Relaxed structures from a DFT study of interstitial Li in Sb2S3 (Pnma)

They can include metastable forms and reference structures, such as a clean host or a free molecule. Learned potentials proposed many of the starting structures, and made any amorphous part.

A periodic cell (LiS36Sb24, charge +1), relaxed in r2SCAN+rVV10:
61
Lattice="0 0 -11.2231 0 -11.4668 0 -11.522 0 0" pbc="T T T"
Sb -9.581 -6.892 -10.49
Sb -5.769 -6.892 -10.493
Sb -1.915 -6.819 -10.491
S -9.62 -1.469 -10.153
S -5.781 -1.474 -10.152
S -1.944 -1.49 -10.155
S -9.608 -9.156 -9.493
S -5.761 -9.157 -9.496
S -1.923 -9.089 -9.512
Sb -11.505 -2.589 -8.875
Sb -7.696 -2.564 -8.883
Sb -3.885 -2.595 -8.876
S -11.516 -6.205 -8.736
S -7.677 -6.231 -8.731
S -3.843 -6.204 -8.736
Li -1.924 -11.219 -8.511
S -3.839 -0.578 -7.352
S -0.015 -0.573 -7.352
S -7.688 -0.542 -7.351
Sb -7.669 -8.252 -7.223
Sb -11.502 -8.207 -7.193
Sb -3.832 -8.208 -7.196
S -1.915 -3.478 -6.558
S -9.611 -3.435 -6.593
S -5.751 -3.435 -6.591
S -5.756 -7.151 -5.931
S -9.572 -7.146 -5.93
S -1.904 -7.131 -5.921
Sb -9.554 -1.186 -5.565
Sb -5.818 -1.183 -5.569
Sb -1.926 -1.241 -5.504
Sb -11.502 -4.594 -4.858
Sb -3.84 -4.594 -4.859
Sb -7.671 -4.6 -4.834
S -7.703 -10.033 -4.586
S -3.865 -10.009 -4.596
S -0.021 -10 -4.598
S -7.685 -2.281 -3.893
S -11.518 -2.324 -3.845
S -3.845 -2.325 -3.844
Sb -9.621 -8.922 -3.331
Sb -5.777 -8.926 -3.331
Sb -1.94 -8.912 -3.335
S -9.568 -5.203 -3.084
S -5.777 -5.204 -3.087
S -1.912 -5.241 -3.105
S -9.605 -10.946 -1.799
S -5.775 -10.947 -1.794
S -1.926 -10.946 -1.822
Sb -1.902 -3.22 -1.638
Sb -9.585 -3.21 -1.519
Sb -5.747 -3.209 -1.521
S -7.685 -8.019 -1.018
S -3.843 -7.994 -1.046
S -0.004 -7.992 -1.047
S -11.508 -4.3 -0.308
S -7.66 -4.314 -0.27
S -3.812 -4.293 -0.307
Sb -11.51 -10.273 -0.117
Sb -3.878 -10.272 -0.111
Sb -7.697 -10.268 -0.003

A periodic cell (LiS36Sb24, charge -1), relaxed in r2SCAN+rVV10:
61
Lattice="0 0 -11.2231 0 -11.4668 0 -11.522 0 0" pbc="T T T"
Sb -9.57 -6.94 -10.475
Sb -5.755 -6.941 -10.476
Sb -1.899 -6.508 -10.538
S -9.601 -1.523 -10.169
S -5.817 -1.543 -10.169
S -1.945 -1.467 -10.244
S -9.62 -9.197 -9.474
S -5.737 -9.191 -9.462
S -1.909 -9.106 -9.514
Sb -3.832 -2.671 -8.933
Sb -0.026 -2.645 -8.931
Sb -7.716 -2.625 -8.771
S -7.678 -6.305 -8.697
S -11.505 -6.183 -8.697
S -3.833 -6.215 -8.701
Li -1.935 -11.218 -8.587
S -3.813 -0.584 -7.452
S -0.055 -0.573 -7.452
S -7.698 -0.505 -7.446
Sb -3.787 -8.262 -7.253
Sb -7.659 -8.323 -7.182
Sb -0.007 -8.236 -7.245
S -9.68 -3.409 -6.735
S -5.709 -3.41 -6.731
S -1.916 -3.501 -6.55
S -9.573 -7.205 -5.932
S -5.731 -7.216 -5.942
S -1.898 -7.171 -5.923
Sb -9.573 -1.176 -5.662
Sb -5.788 -1.175 -5.662
Sb -1.93 -1.25 -5.543
Sb -7.674 -4.629 -4.838
Sb -11.509 -4.524 -4.792
Sb -3.902 -4.534 -4.783
S -7.698 -10.058 -4.594
S -3.861 -10.035 -4.573
S -0.023 -10.03 -4.57
S -7.692 -2.216 -4.151
S -11.492 -2.243 -3.883
S -3.898 -2.234 -3.907
Sb -9.623 -8.929 -3.331
Sb -5.773 -8.924 -3.344
Sb -1.938 -8.912 -3.314
S -1.94 -5.201 -3.112
S -9.466 -5.086 -3.086
S -5.882 -5.085 -3.093
S -9.585 -10.958 -1.792
S -5.77 -10.947 -1.789
S -1.928 -10.929 -1.791
Sb -1.904 -3.268 -1.431
Sb -9.201 -3.019 -1.388
Sb -6.168 -2.976 -1.31
S -11.492 -7.993 -1.081
S -3.857 -7.976 -1.07
S -7.674 -8.048 -0.983
S -0.1 -4.423 -0.219
Sb -7.691 -10.348 -0.072
S -7.693 -4.509 -0.07
S -3.63 -4.435 -0.116
Sb -3.815 -10.212 -0.048
Sb -0.035 -10.209 -0.035

A periodic cell (LiS36Sb24, charge -1), relaxed in r2SCAN+rVV10 with forces of up to 0.11 eV/Å left:
61
Lattice="0 0 -11.2231 0 -11.4668 0 -11.522 0 0" pbc="T T T"
Sb -7.692 -10.253 -11.205
Sb -0.067 -10.185 -11.203
Sb -1.882 -6.788 -10.547
Sb -9.629 -6.787 -10.389
Sb -5.735 -6.842 -10.381
S -9.66 -1.435 -10.216
S -5.816 -1.449 -10.188
S -1.986 -1.42 -10.23
S -5.798 -9.151 -9.542
S -9.592 -9.107 -9.538
S -1.904 -9.039 -9.504
Sb -0.06 -2.663 -9.133
Sb -3.888 -2.563 -8.979
S -0.007 -6.017 -8.897
Sb -7.736 -2.59 -8.948
S -7.681 -6.234 -8.657
S -3.867 -6.225 -8.709
Li -0.894 -7.673 -7.624
S -0.106 -0.656 -7.452
S -7.728 -0.536 -7.465
S -3.874 -0.554 -7.427
Sb -7.677 -8.266 -7.018
Sb -3.921 -8.236 -6.993
Sb -10.729 -9.467 -6.709
S -9.629 -3.465 -6.682
S -5.808 -3.443 -6.683
S -1.961 -3.496 -6.635
S -9.6 -7.246 -5.92
S -5.778 -7.082 -5.813
Sb -9.653 -1.104 -5.789
S -2.175 -7.112 -5.745
Sb -5.81 -1.194 -5.679
Sb -2.012 -1.219 -5.658
Sb -3.826 -4.609 -4.898
Sb -11.519 -4.543 -4.929
Sb -7.696 -4.54 -4.907
S -3.88 -10.047 -4.58
S -7.68 -9.995 -4.515
S -0.041 -10.116 -4.409
S -7.697 -2.27 -3.934
S -3.898 -2.277 -3.926
S -0.04 -2.3 -3.913
Sb -2.031 -8.843 -3.356
Sb -5.771 -8.916 -3.206
Sb -9.516 -8.883 -3.121
S -9.611 -5.153 -3.135
S -5.803 -5.197 -3.117
S -1.946 -5.144 -3.134
S -5.737 -10.965 -1.752
S -1.948 -10.875 -1.777
S -9.635 -10.935 -1.732
Sb -9.58 -3.095 -1.682
Sb -1.971 -3.065 -1.703
Sb -5.789 -3.171 -1.641
S -7.691 -8.069 -1.147
S -3.888 -7.99 -1.037
S -0.01 -7.94 -1.028
S -7.708 -4.245 -0.363
S -3.847 -4.229 -0.374
S -0.023 -4.153 -0.438
Sb -3.858 -10.234 -0.019

A periodic cell (LiS36Sb24, charge -1), relaxed in r2SCAN+rVV10 with forces of up to 0.12 eV/Å left:
61
Lattice="0 0 -11.2231 0 -11.4668 0 -11.522 0 0" pbc="T T T"
Sb -1.813 -6.998 -10.722
Sb -9.567 -6.945 -10.639
Sb -5.775 -6.868 -10.514
S -9.683 -1.275 -10.389
S -1.763 -1.243 -10.363
S -5.726 -1.29 -10.341
S -1.909 -9.188 -9.572
S -9.579 -9.151 -9.522
S -5.725 -9.144 -9.523
Sb -7.23 -3.023 -9.358
Sb -4.292 -3.082 -9.334
Sb -11.483 -2.427 -9.235
S -11.488 -6.268 -8.822
S -7.658 -6.255 -8.793
S -3.828 -6.272 -8.775
Li -1.883 -5.36 -7.734
S -7.632 -0.596 -7.41
S -11.477 -0.475 -7.435
S -3.843 -0.545 -7.415
Sb -11.453 -8.273 -7.265
Sb -7.64 -8.29 -7.239
Sb -3.823 -8.291 -7.219
S -9.586 -3.498 -6.505
S -5.72 -3.456 -6.432
S -1.833 -3.417 -6.433
S -5.722 -7.156 -5.976
S -9.552 -7.148 -6.006
S -1.861 -7.107 -6.024
Sb -9.505 -1.142 -5.792
Sb -5.745 -1.07 -5.766
Sb -1.971 -1.032 -5.838
Sb -7.667 -4.515 -4.871
Sb -3.789 -4.516 -4.773
Sb -11.445 -4.532 -4.713
S -7.688 -9.95 -4.631
S -3.817 -9.92 -4.595
S -0.002 -9.937 -4.612
S -7.666 -2.294 -3.779
S -3.783 -2.27 -3.758
S -11.465 -2.308 -3.661
Sb -9.61 -8.864 -3.357
Sb -5.761 -8.859 -3.38
Sb -1.885 -8.866 -3.252
S -5.713 -5.195 -3.068
S -9.527 -5.203 -3
S -1.901 -5.204 -2.975
S -9.568 -10.907 -1.861
S -5.769 -10.885 -1.849
S -1.913 -10.938 -1.843
Sb -5.717 -3.057 -1.82
Sb -9.608 -3.05 -1.663
Sb -1.824 -3.063 -1.627
S -11.494 -8.04 -1.071
S -3.815 -8.021 -1.089
S -7.662 -7.99 -1.04
S -7.557 -4.262 -0.363
S -11.475 -4.209 -0.303
S -3.862 -4.25 -0.349
Sb -7.721 -10.302 -0.091
Sb -0.043 -10.541 -0.003
Sb -3.859 -10.279 -0.049

A periodic cell (LiS36Sb24, charge -1), relaxed in r2SCAN+rVV10 with forces of up to 0.14 eV/Å left:
61
Lattice="0 0 -11.2231 0 -11.4668 0 -11.522 0 0" pbc="T T T"
Sb -7.711 -10.284 -11.208
Sb -0.038 -10.29 -11.213
Sb -3.878 -10.742 -11.125
Sb -5.713 -7.003 -10.464
Sb -1.964 -6.999 -10.462
Sb -9.598 -6.892 -10.381
S -9.567 -1.325 -10.369
S -2.093 -1.301 -10.394
S -5.624 -1.3 -10.309
S -9.609 -9.183 -9.453
S -5.789 -9.218 -9.408
S -1.897 -9.215 -9.404
Sb -11.065 -3.063 -9.412
Sb -8.113 -3.099 -9.371
Sb -3.83 -2.45 -9.109
S -11.506 -6.268 -8.679
S -7.699 -6.267 -8.677
S -3.833 -6.265 -8.706
S -11.481 -0.582 -7.428
S -7.735 -0.576 -7.411
S -3.809 -0.501 -7.426
Sb -3.825 -8.277 -7.166
Sb -11.509 -8.293 -7.122
Sb -7.655 -8.297 -7.123
S -1.898 -3.461 -6.576
S -5.728 -3.442 -6.608
S -9.601 -3.447 -6.47
S -9.577 -7.168 -5.871
S -5.732 -7.162 -5.905
S -1.907 -7.161 -5.905
Sb -5.864 -1.116 -5.787
Sb -1.831 -1.113 -5.794
Sb -9.613 -1.026 -5.787
Sb -3.813 -4.451 -4.978
Sb -11.47 -4.532 -4.928
Sb -7.676 -4.516 -4.943
S -3.86 -10.023 -4.554
S -7.696 -9.978 -4.519
S -0.032 -9.973 -4.52
S -7.623 -2.298 -3.842
S -3.818 -2.298 -3.773
S -0.013 -2.327 -3.792
Sb -5.747 -8.953 -3.226
Sb -9.625 -8.884 -3.245
Sb -1.972 -8.936 -3.228
S -9.557 -5.2 -3.142
S -5.776 -5.184 -3.074
S -1.887 -5.189 -3.074
Li -3.833 -5.981 -1.964
S -5.776 -11.004 -1.77
S -1.926 -10.983 -1.776
S -9.608 -10.926 -1.766
Sb -9.575 -3.089 -1.843
Sb -5.703 -3.079 -1.693
Sb -1.948 -3.055 -1.737
S -7.662 -8.035 -0.999
S -0.021 -8.039 -1.003
S -3.846 -8.068 -0.934
S -11.422 -4.268 -0.423
S -7.707 -4.288 -0.392
S -3.827 -4.23 -0.352

A periodic cell (LiS72Sb48, charge -1), relaxed in r2SCAN+rVV10:
121
Lattice="0 11.4668 -11.2231 0 -11.4668 -11.2231 -11.522 0 -11.2231" pbc="T T T"
Sb -9.61 -1.131 -28.137
S -7.68 1.51 -27.052
S -7.695 -2.265 -26.356
S -11.503 -2.276 -26.345
Sb -9.611 2.617 -25.79
S -9.588 -5.19 -25.639
S -9.569 6.245 -25.538
Sb -9.6 -3.08 -24.352
S -9.586 0.577 -24.305
S -5.746 0.577 -24.301
Sb -5.678 -3.048 -24.083
S -11.518 -8.014 -23.492
S -11.509 3.465 -23.485
S -7.682 3.469 -23.508
S -11.455 -4.267 -22.899
S -7.717 -4.253 -22.89
S -11.512 7.227 -22.793
S -7.671 7.194 -22.767
Sb -3.891 1.148 -22.507
Sb -11.437 1.207 -22.483
Sb -7.657 1.191 -22.534
Sb -5.772 4.576 -21.753
Sb -9.598 -6.881 -21.691
Sb -9.591 4.594 -21.708
S -9.573 -1.307 -21.607
S -5.56 -1.334 -21.646
S -1.867 -1.381 -21.451
S -9.596 10.06 -21.4
S -9.585 2.293 -20.774
S -5.768 2.294 -20.776
S -9.595 -9.148 -20.715
Sb -11.015 -3.111 -20.661
Sb -8.082 -3.051 -20.661
S -1.921 2.317 -20.741
Sb -3.878 -2.445 -20.318
Sb -7.682 8.948 -20.151
S -7.68 5.197 -19.962
S -3.855 5.229 -19.993
S -7.694 -6.223 -19.944
S -3.794 -6.241 -19.936
S -11.492 5.197 -19.94
S -7.742 -0.589 -18.657
S -11.464 -0.542 -18.676
S -3.897 -0.494 -18.664
S -0.032 -0.499 -18.636
S -7.657 10.989 -18.639
Sb -7.674 -8.283 -18.454
Sb -3.84 3.218 -18.456
Sb -11.477 3.173 -18.375
Sb -7.651 3.192 -18.396
Sb -0.008 3.215 -18.436
S -9.592 8.075 -17.888
S -5.731 8.083 -17.873
S -5.766 -3.467 -17.812
S -1.946 -3.425 -17.849
S -9.6 -3.434 -17.707
S -5.74 -7.167 -17.202
S -1.873 -7.167 -17.164
S -9.626 -7.148 -17.183
S -9.563 4.31 -17.155
S -5.75 4.321 -17.18
S -1.941 4.332 -17.195
Sb -5.926 -1.144 -16.96
Sb -9.611 -1.012 -17.037
Sb -2.023 -1.135 -16.942
Sb -5.657 10.369 -16.948
Sb -7.671 6.959 -16.186
Sb -3.741 7.031 -16.238
Sb -11.387 -4.509 -16.149
Sb -7.662 -4.548 -16.085
Sb -3.908 -4.525 -16.135
Sb -0.093 -4.547 -16.121
S -3.826 -9.976 -15.819
S -11.494 1.515 -15.773
S -7.663 1.481 -15.783
S -3.833 1.458 -15.834
S -0.021 1.492 -15.818
S -3.825 -2.305 -15.06
S -3.839 9.212 -15.097
S -7.629 -2.315 -15.04
Sb -5.748 -8.851 -14.588
Sb -1.946 2.576 -14.579
Sb -1.907 -8.877 -14.517
Sb -5.747 2.5 -14.483
Sb -9.572 2.578 -14.48
S -5.825 6.33 -14.354
S -5.73 -5.23 -14.325
S -1.873 -5.196 -14.338
S -1.945 6.261 -14.347
Li -3.902 5.503 -13.252
S -1.909 0.555 -13.051
S -1.9 -10.93 -13.043
S -9.572 0.542 -12.996
S -5.745 0.478 -13.012
Sb -1.83 8.336 -12.963
Sb -9.579 -3.178 -12.851
Sb -5.801 -3.171 -12.887
Sb -2.026 -3.096 -12.896
S -3.848 -7.99 -12.267
S -7.633 3.443 -12.235
S -3.824 3.43 -12.188
S -3.828 -4.276 -11.585
S -3.858 7.215 -11.589
Sb -0.027 -10.28 -11.274
Sb -3.685 1.007 -11.24
Sb -7.643 1.186 -11.243
Sb -1.974 -6.905 -10.545
S -2.166 -1.284 -10.457
Sb -1.883 4.552 -10.455
Sb -5.719 4.542 -10.426
S -5.806 -1.412 -10.201
S -1.874 2.266 -9.508
S -5.767 2.31 -9.404
Sb -3.791 -2.49 -9.134
Sb -0.002 8.952 -8.97
S -0.009 -6.238 -8.764
S -3.767 -0.495 -7.446
Sb -3.814 3.185 -7.205
S -1.864 -3.435 -6.614
Sb -1.769 -1.094 -5.786
S -0.03 -2.328 -3.771

A periodic cell (LiS72Sb48, charge +1), relaxed in r2SCAN+rVV10:
121
Lattice="0 11.4668 -11.2231 0 -11.4668 -11.2231 -11.522 0 -11.2231" pbc="T T T"
Sb -11.52 3.244 -29.637
Sb -9.518 -1.203 -27.995
Sb -11.518 -4.601 -27.273
S -7.696 1.443 -27.012
S -11.514 -2.326 -26.279
S -7.678 -2.292 -26.308
Sb -9.617 2.532 -25.736
S -9.583 -5.228 -25.524
S -9.601 6.266 -25.538
S -9.608 0.513 -24.216
S -5.77 0.523 -24.243
Sb -9.589 -3.209 -23.996
Sb -5.746 -3.189 -23.989
S -11.52 -8 -23.487
S -7.686 3.439 -23.455
S -7.667 -4.296 -22.736
S -7.697 7.171 -22.737
Sb -11.497 -10.282 -22.564
Sb -3.875 1.185 -22.56
Sb -7.701 1.182 -22.456
Sb -9.583 -6.903 -21.705
Sb -9.605 4.559 -21.696
Sb -5.777 4.563 -21.705
S -5.755 -1.457 -21.368
S -1.92 -1.477 -21.366
S -9.596 -1.448 -21.382
S -9.608 10.01 -21.367
S -9.613 -9.168 -20.721
S -9.598 2.29 -20.707
S -5.753 2.298 -20.722
S -1.921 2.357 -20.745
Sb -3.872 -2.587 -20.094
Sb -7.686 -2.548 -20.112
Sb -11.49 8.879 -20.093
Sb -7.674 8.919 -20.112
S -3.84 5.241 -19.957
S -7.68 -6.25 -19.945
S -3.844 -6.257 -19.937
S -11.519 5.211 -19.937
S -7.681 5.217 -19.945
Li -1.919 0.253 -19.717
S -3.84 -0.571 -18.562
S 0.001 -0.571 -18.562
S -7.686 -0.527 -18.581
S -7.675 10.939 -18.581
Sb -7.693 -8.272 -18.432
Sb -11.518 3.188 -18.418
Sb -7.668 3.195 -18.432
Sb -3.842 3.244 -18.414
S -1.921 -3.481 -17.781
S -9.607 -3.436 -17.828
S -5.758 -3.44 -17.82
S -9.605 8.027 -17.82
S -5.757 8.03 -17.827
S -9.602 -7.156 -17.152
S -5.773 -7.184 -17.155
S -1.921 -7.183 -17.153
S -9.59 4.283 -17.156
S -5.761 4.312 -17.151
S -1.921 4.324 -17.142
Sb -9.633 -1.16 -16.858
Sb -5.728 10.306 -16.858
Sb -5.843 -1.203 -16.772
Sb -1.921 -1.26 -16.708
Sb -11.519 -4.552 -16.085
Sb -7.693 -4.578 -16.06
Sb -7.67 6.89 -16.058
Sb -3.845 6.916 -16.085
Sb -3.844 -4.602 -16.05
S -3.848 -10.012 -15.8
S -7.668 1.443 -15.789
S -3.836 1.442 -15.791
S -0.007 1.442 -15.791
S -11.516 1.455 -15.799
S -7.684 -2.293 -15.087
S -3.848 -2.327 -15.056
S -3.833 9.176 -15.082
Sb -5.774 -8.91 -14.549
Sb -1.923 -8.908 -14.542
Sb -5.75 2.532 -14.511
Sb -1.923 2.533 -14.519
Sb -9.592 2.557 -14.548
S -5.781 -5.228 -14.301
S -1.921 -5.231 -14.299
S -1.921 6.238 -14.331
S -5.762 6.267 -14.314
S -1.923 -10.954 -13.044
S -9.597 0.523 -13.019
S -5.759 0.513 -12.993
S -1.922 0.51 -12.997
Sb -1.921 8.251 -12.85
Sb -9.618 -3.19 -12.769
Sb -5.778 -3.209 -12.774
Sb -1.923 -3.192 -12.783
S -3.844 -8.001 -12.263
S -7.678 3.439 -12.232
S -3.839 3.432 -12.223
S -0.003 3.433 -12.223
S -3.842 -4.291 -11.518
S -0.002 -4.291 -11.518
S -3.83 7.181 -11.529
S -0.01 7.18 -11.53
Sb -7.669 1.182 -11.231
Sb -3.839 1.164 -11.242
Sb -0.009 1.165 -11.242
Sb -1.919 -6.839 -10.493
Sb -5.755 4.559 -10.473
Sb -1.919 4.554 -10.465
S -5.767 -1.448 -10.159
S -1.921 -1.447 -10.163
S -5.767 2.29 -9.483
S -1.922 2.289 -9.478
Sb -3.84 -2.542 -8.897
Sb 0.001 -2.542 -8.897
S -0.001 -6.225 -8.733
S -3.835 -0.512 -7.382
S -0.005 -0.512 -7.382
Sb -3.844 3.187 -7.195
S -1.921 -3.433 -6.61
Sb -1.92 -1.168 -5.618
S -0.006 -2.292 -3.86

A periodic cell (LiS72Sb48, charge -1), relaxed in r2SCAN+rVV10:
121
Lattice="0 11.4668 -11.2231 0 -11.4668 -11.2231 -11.522 0 -11.2231" pbc="T T T"
S -11.457 -0.63 -29.836
Sb -9.623 -1.237 -28.013
S -11.516 1.407 -27.018
S -7.711 1.411 -27.031
S -7.675 -2.346 -26.31
Sb -9.623 2.546 -25.806
S -9.609 -5.262 -25.55
S -9.596 0.546 -24.217
S -5.781 0.557 -24.233
Sb -9.577 -3.216 -24.044
Sb -5.734 -3.21 -24.007
S -11.513 3.441 -23.413
S -7.702 3.454 -23.402
S -11.471 -4.338 -22.784
S -7.653 -4.322 -22.793
S -7.728 7.045 -22.591
Sb -7.687 1.152 -22.473
Sb -3.876 1.21 -22.484
Sb -11.5 1.162 -22.43
Sb -9.653 -6.896 -21.693
Sb -9.644 4.543 -21.668
Sb -5.863 4.554 -21.686
S -9.6 -1.472 -21.441
S -5.732 -1.49 -21.398
S -1.88 -1.471 -21.411
S -9.579 9.99 -21.329
S -1.928 2.332 -20.766
S -9.637 -9.171 -20.745
S -9.609 2.272 -20.676
S -5.771 2.291 -20.692
Sb -11.472 -2.564 -20.084
Sb -7.682 -2.545 -20.113
S -7.697 -6.274 -19.976
S -11.499 -6.204 -19.956
Sb -3.921 -2.605 -20.008
S -3.878 -6.276 -19.946
S -7.703 5.166 -19.883
S -3.85 5.205 -19.921
Sb -7.675 8.802 -19.853
Li -1.822 0.236 -19.746
S -7.696 -0.489 -18.676
S -3.771 -0.53 -18.624
S -7.709 10.916 -18.565
Sb -7.706 -8.312 -18.495
Sb -0.004 3.229 -18.499
Sb -7.672 3.129 -18.375
Sb -3.807 3.168 -18.419
S -9.646 -3.391 -17.973
S -5.719 -3.384 -18.006
S -5.779 8.011 -17.884
S -1.923 -3.508 -17.826
S -9.593 7.973 -17.812
S -9.602 -7.23 -17.18
S -5.792 -7.243 -17.195
S -1.956 -7.22 -17.159
S -5.728 4.25 -17.151
S -1.909 4.278 -17.158
S -9.613 4.242 -17.145
Sb -9.617 -1.156 -16.922
Sb -5.679 10.273 -16.871
Sb -5.876 -1.213 -16.829
Sb -2 -1.299 -16.738
Sb -11.369 -4.577 -16.028
Sb -0.134 -4.624 -16.045
Sb -7.713 6.852 -16.046
Sb -3.762 6.869 -16.021
Sb -7.671 -4.712 -15.943
Sb -3.98 -4.629 -15.935
S -3.892 -10.041 -15.809
S -7.655 1.437 -15.789
S -3.801 1.409 -15.788
S -7.687 -2.276 -15.301
S -11.514 -2.252 -15.192
S -0.019 -2.358 -15.08
S -3.907 -2.282 -15.132
S -3.81 9.168 -15.148
Sb -5.799 -8.909 -14.61
Sb -1.949 -8.915 -14.545
Sb -5.742 2.522 -14.523
Sb -1.912 2.513 -14.534
Sb -9.613 2.558 -14.51
S -5.847 -5.171 -14.28
S -2.01 -5.236 -14.298
S -9.547 -5.127 -14.331
S -5.706 6.232 -14.331
S -1.851 6.238 -14.324
S -1.98 -10.942 -13.027
S -9.608 0.498 -13.037
S -5.741 0.49 -12.998
S -1.893 0.509 -12.983
Sb -1.88 8.205 -12.678
Sb -1.954 -3.219 -12.605
S 0 -8.022 -12.359
Sb -9.2 -2.674 -12.351
Sb -6.259 -2.648 -12.329
S -7.677 3.401 -12.305
S -3.881 -7.971 -12.224
S -3.834 3.41 -12.241
S -3.866 7.122 -11.532
S -0.184 7.098 -11.352
Sb -0.05 -10.251 -11.33
S -3.593 -4.457 -11.318
Sb -7.672 1.154 -11.296
Sb -3.776 1.161 -11.223
Sb -2.116 -6.716 -10.552
Sb -5.748 4.529 -10.504
Sb -1.885 4.578 -10.469
S -1.942 -1.478 -10.187
S -5.846 -1.482 -10.077
S -5.772 2.269 -9.503
S -1.924 2.265 -9.474
Sb -0.072 8.765 -8.97
Sb -3.734 -2.641 -8.833
S -0.036 5.165 -8.672
S -0.031 -0.484 -7.46
S -3.889 -0.528 -7.436
Sb -3.862 3.15 -7.238
Sb -0.024 3.127 -7.164
S -1.932 -3.417 -6.722
Sb -1.853 -1.195 -5.646
S -0.035 1.448 -4.556

A periodic cell (LiS36Sb24, charge +1), relaxed in r2SCAN+rVV10:
61
Lattice="0 0 -11.2231 0 -11.4668 0 -11.522 0 0" pbc="T T T"
Sb -9.594 -6.905 -10.524
Sb -5.758 -6.924 -10.456
Sb -1.91 -6.914 -10.447
S -9.621 -1.424 -10.14
S -5.749 -1.428 -10.127
S -1.976 -1.42 -10.125
S -9.604 -9.2 -9.533
S -5.818 -9.182 -9.469
S -1.862 -9.177 -9.465
Li -3.837 -10.494 -8.908
Sb -3.857 -2.625 -8.919
Sb -7.691 -2.526 -8.874
Sb -0.024 -2.521 -8.873
S -7.681 -6.253 -8.751
S -11.513 -6.246 -8.748
S -3.838 -6.213 -8.708
S -3.848 -0.666 -7.277
S -7.681 -0.52 -7.342
S -0.012 -0.518 -7.339
Sb -11.491 -8.267 -7.219
Sb -7.678 -8.269 -7.219
Sb -3.823 -8.155 -7.104
S -5.775 -3.454 -6.555
S -1.901 -3.452 -6.553
S -9.6 -3.436 -6.594
S -9.581 -7.138 -5.959
S -5.773 -7.117 -5.917
S -1.867 -7.12 -5.914
Sb -9.606 -1.165 -5.62
Sb -5.815 -1.206 -5.538
Sb -1.878 -1.205 -5.531
Sb -11.503 -4.56 -4.833
Sb -7.681 -4.558 -4.829
Sb -3.833 -4.545 -4.821
S -7.721 -10 -4.606
S -0.003 -9.995 -4.605
S -3.868 -9.926 -4.635
S -11.51 -2.292 -3.836
S -7.694 -2.291 -3.833
S -3.842 -2.292 -3.816
Sb -5.806 -8.842 -3.393
Sb -1.917 -8.845 -3.392
Sb -9.616 -8.906 -3.322
S -9.592 -5.205 -3.063
S -5.757 -5.205 -3.077
S -1.906 -5.201 -3.078
S -5.787 -10.964 -1.94
S -1.911 -10.962 -1.938
S -9.609 -10.935 -1.795
Sb -5.751 -3.197 -1.556
Sb -1.901 -3.194 -1.555
Sb -9.584 -3.203 -1.526
S -3.846 -8.021 -1.137
S -7.67 -8.023 -1.016
S -0.018 -8.023 -1.018
Sb -3.854 -10.356 -0.456
S -11.508 -4.293 -0.268
S -7.655 -4.294 -0.266
S -3.819 -4.288 -0.287
Sb -11.52 -10.281 -0.029
Sb -7.713 -10.286 -0.033

A periodic cell (LiS36Sb24, charge +1), relaxed in r2SCAN+rVV10:
61
Lattice="0 0 -11.2231 0 -11.4668 0 -11.522 0 0" pbc="T T T"
Sb -5.767 -6.961 -10.475
Sb -1.923 -6.952 -10.461
Sb -9.602 -6.931 -10.546
S -9.62 -1.433 -10.137
S -5.736 -1.442 -10.109
S -1.979 -1.436 -10.11
S -9.615 -9.239 -9.577
S -5.82 -9.218 -9.484
S -1.876 -9.215 -9.479
Li -3.849 -10.624 -9.012
Sb -3.849 -2.659 -8.907
Sb -7.692 -2.541 -8.87
Sb -0.016 -2.537 -8.868
S -11.516 -6.282 -8.776
S -7.694 -6.281 -8.778
S -3.847 -6.248 -8.73
S -3.843 -0.693 -7.265
S -7.676 -0.541 -7.333
S -0.007 -0.539 -7.33
Sb -11.495 -8.289 -7.217
Sb -7.685 -8.287 -7.219
Sb -3.826 -8.205 -7.142
S -9.596 -3.464 -6.586
S -5.774 -3.479 -6.549
S -1.894 -3.474 -6.544
S -9.587 -7.142 -5.974
S -5.777 -7.142 -5.948
S -1.873 -7.142 -5.945
Sb -9.596 -1.196 -5.609
Sb -5.804 -1.227 -5.532
Sb -1.87 -1.222 -5.526
Sb -11.496 -4.586 -4.819
Sb -7.678 -4.586 -4.821
Sb -3.829 -4.568 -4.82
S -3.875 -9.943 -4.666
S -7.733 -10.008 -4.63
S -0.004 -10.005 -4.627
S -11.504 -2.318 -3.824
S -7.692 -2.32 -3.823
S -3.837 -2.317 -3.817
Sb -5.81 -8.862 -3.417
Sb -1.924 -8.863 -3.417
Sb -9.622 -8.92 -3.329
S -9.588 -5.229 -3.051
S -5.754 -5.231 -3.072
S -1.902 -5.224 -3.071
S -5.795 -10.992 -1.978
S -1.916 -10.993 -1.983
S -9.615 -10.959 -1.82
Sb -5.746 -3.221 -1.555
Sb -9.579 -3.216 -1.528
Sb -1.898 -3.218 -1.548
S -3.854 -8.05 -1.169
S -7.67 -8.056 -1.045
S -0.032 -8.054 -1.048
Sb -3.855 -10.388 -0.513
S -11.504 -4.302 -0.261
S -7.649 -4.304 -0.261
S -3.816 -4.313 -0.28
Sb -11.518 -10.304 -0.048
Sb -7.721 -10.31 -0.049
